* Ru1 Si1 Ti1 [P6̄2m, no. 189]: mBEEF V/N 14.0 Å^3/atom [experimental value: Ru1 Si1 Ti1 (Ima2): volume = 14.16 Å³/atom (diffraction)]
* La1 Li1 Pd1 [P6̄2m, no. 189]: PET-OMat-S (machine-learned potential) Voigt–Reuss–Hill shear modulus 19.02 GPa, aggregate Young's modulus Y (VRH) 50.38 GPa, elastic tensor component C11 65.11 GPa, elastic tensor component C12 32.03 GPa, elastic tensor component C13 39.83 GPa, elastic tensor component C33 83.96 GPa
* Ag1 Ca4 N2 Sn1 [Amm2, no. 38], uniaxial [001] strain of -1.2%: DFT (r2SCAN) electronic DOS in a window of about ±0.2 eV centered on the Fermi energy 0.233 states/eV per atom, ΔE vs. the undeformed cell 0.711 meV/atom, uniaxial tensile stress (negative in compression) -0.864 GPa
* NiAgCu5 [R3m], +2% biaxial strain in the (0001) plane: EAM (force field) V/N 13.0 Å^3/atom